Simulation summary

| Formula | Symmetry | Case | Method | Remark | Average volume per atom [A^3/atom] | measured |
|---|---|---|---|---|---|---|
| TiCo2Ni | I-4m2 | - | SevenNet-0 (machine-learned potential) | - | 12 | - |
| C10H10Cl4N2Pt | C2/m | - | HSE06+D3(BJ) | - | 11 | volume = 11.74 Å³/atom (173 K, diffraction) |
| CdZn6Se7 | R3m | - | r2SCAN | - | 24 | - |
| W$_4$IrPt$_3$ | No. 42 | -0.8% axial strain in the [010] direction | r2SCAN | - | 15 | - |
| SrAg$_6$As$_2$ | No. 123 | at 6 GPa | PBEsol | - | 18 | - |
| Sc$_4$P$_3$S | No. 65 | - | LDA | - | 17 | - |
| Ti$_2$Cr | No. 139 | (001) plane strained biaxially by -1.5% | SCAN | - | 15 | - |
| Pb$_2$CdSTe$_2$ | No. 139 | - | r2SCAN | - | 31 | - |
| Ru$_3$PtAl$_4$ | No. 166 | (0001) plane strained biaxially by -0.75% | r2SCAN | - | 13 | - |
| CuAu-ordered copper indium sulfide | - | (001) plane strained biaxially by -1.6% | HSE06 | - | 21 | unstrained CuInS2 (I-42d): volume = 21.20 Å³/atom (diffraction) |
| Ta2CrFeRu2 | C2/m | +3% uniaxial strain along [100] | r2SCAN | doubtful | 15 | - |
| SnCd$_4$Se$_4$Te | No. 160 | (0001) plane strained biaxially by +1.6% | PBEsol | - | 24 | - |
| CoIn$_3$ | No. 136 | +0.75% axial strain in the [110] direction | PET-OMat-S (machine-learned potential) | - | 21 | unstrained CoIn3 (P42/mnm): volume = 20.68 Å³/atom (diffraction) |
| Sr$_2$CuO$_2$I | No. 166 | - | WC | - | 23 | - |
| cubic Ti₆IrBi | #200 | pressure: 6 GPa | vdW-DF-cx | - | 16 | - |
| vanadium disilicide (VSi$_2$) | No. 139 | - | PBEsol | - | 13 | VSi2 (P6422): volume = 12.82 Å³/atom (diffraction) |